First-principles data

[DFT-HSE06] marcasite-type RuTe2 (Pnnm): ω_max(Γ) in HSE06 without LO-TO splitting = 253 cm^-1, HSE06 I_IR of the most intense line = 289 km/mol per formula unit, HSE06 total integrated infrared absorption intensity per unit volume = 13.10 km/mol per Å³, fraction of the total IR intensity in the strongest line (HSE06) = 33 %, wavenumber of the most intense infrared band calculated with HSE06 = 253 cm^-1; vs lab value: RuTe2 (Pa-3): highest zone-centre phonon = 247 cm⁻¹ (single crystal, 80 K, far-infrared reflectance peak)
[r²SCAN+rVV10] β-Mg3As2 (P-3m1): D_calc = 3.52 g/cc, signed distance to the hull of all other phases (positive above) = 20 meV per atom, atomization energy per atom = 3.07 eV atom⁻¹; vs lab value: Mg3As2 (phase not stated): density = 3.148 g/cm³ (298 K)
[DFT-HSE06] Sn3GeTe4 (R3m): calculated lowest direct bandgap = 0.66 eV
[DFT-r2SCAN] GaCu2Ca(101) slab (Pnma): WF = 2.8 eV
[DFT-r2SCAN] Ta2O3N (Pn-3m): average volume per atom = 10 Å³ per atom
[r²SCAN+rVV10] AgHgCdInS4 (I-4): wavenumber of the strongest IR band = 223 cm^-1, IR intensity of the strongest mode = 1084 km/mol per formula unit, total IR intensity per unit volume = 12.18 km/mol per Å³, strongest IR peak intensity normalized to the sum of all IR intensities = 45 %, maximum phonon frequency ω_max at the Gamma point (no NAC) = 315 cm^-1
[DFT-r2SCAN] RhAlSr2O6 (Fm-3m): smallest unscreened plasma frequency for any polarisation direction = 2.10 eV, largest principal plasma frequency = 2.10 eV, ω_p,a = 2.10 eV, plasma energy along the b direction = 2.10 eV, plasma energy along the c direction = 2.10 eV, rms group velocity of electrons at the Fermi energy = 2.64 10⁵ m/s
[Meep, on r²SCAN+rVV10] In2SbTe (P4/mmm): contrast for dense lines and spaces on the mask = 93.3 %, two-pitch best-focus delta of the mask = 12.3 nm
[DFT-r2SCAN] Se2S (P2/c): formation energy from the elements = 0.0 eV atom⁻¹
[r²SCAN+U] TiMgCu2O4 (C2/m), temperature: 300: κ_ph ∥ c (300 K, BTE, r2SCAN with Hubbard U) = 6.26 W/m-K
[r²SCAN+rVV10] SnBaTl2Te4 (I-42m): D_calc = 6.95 g/cc, signed distance to the hull of all other phases (positive above) = 0 meV per atom, atomization energy per atom = 3.32 eV atom⁻¹
[DFT-r2SCAN] GaScS3 (P61): formation energy from the elements = -1.4 eV atom⁻¹
[r²SCAN+rVV10] BiCa5LiS2F10 (I4mm): average volume per atom = 15 Å³ per atom
[DFT-r2SCAN] Hg2Y2TlKTe6 (Pmmn): D_calc = 6.43 g/cc, signed distance to the hull of all other phases (positive above) = 28 meV per atom, atomization energy per atom = 3.16 eV atom⁻¹
[rev-vdW-DF2] Sn4Ge4SeS7 (P21): calculated band gap E_g = 0.7 eV
[DFT-r2SCAN] Cd2PI (P212121): bulk modulus B_0 = 18 GPa
[HSE06+D3] SnCa3Te2Br4 (R3m): calculated band gap E_g = 2.3 eV
[DFT-HSE06] ZnAs2 (P21/c): calculated lowest direct bandgap = 0.92 eV, calculated E_g^SOC = 0.90 eV; vs lab value: band gap = 0.9 eV (298 K)
[G₀W₀@r²SCAN] ilmenite-type ZnGeO3 (R-3): N_v*K* (holes, G_0W_0) = 5.9, m_h* (G0W0, lightest direction) = 1.96 m_0, one-shot GW effective mass of holes in the heaviest direction = 3.37 m_0, assured Fermi surface complexity factor for holes from G0W0 = 5.9, assured hole density-of-states effective mass (G0W0) = 8.84 m_0
[r²SCAN+rVV10] In4Pt4VTi3Li3 (R3m): magnetic moment = 0.0 μB/atom
[DFT-r2SCAN] SnV2C MAX phase: charge-current spin polarization P_j (majority spin positive) = 0.00 %, smallest unscreened plasma frequency for any polarisation direction = 3.67 eV, largest principal plasma frequency = 5.04 eV, ρ_0λ = 11.1 10⁻¹⁶ Ω m², resistivity × electron MFP, best axis = 9.1 10⁻¹⁶ Ω m², ρ_0λ along the worst transport axis = 20.2 10⁻¹⁶ Ω m²
[DFT-PBEsol] MoRe4Si3 (I4/mcm): formation energy from the elements = -0.2 eV atom⁻¹
[the bands' velocities (r²SCAN, with PBEsol's spin-orbit correction)] Hf2CBr2 (P-3m1), spin-orbit: if heavy: Drude plasma frequency from r2SCAN, SOC-corrected where applicable = 2.00 eV
[G₀W₀@r²SCAN] AlGeO3 (P63/mcm), start: r²SCAN, carriers: holes: m_h* (G0W0, lightest direction) = 0.32 m_0, one-shot GW effective mass of holes in the heaviest direction = 1.64 m_0, assured hole density-of-states effective mass (G0W0) = 0.90 m_0, N_v*K* (holes, G_0W_0) = 1.5, assured Fermi surface complexity factor for holes from G0W0 = 1.5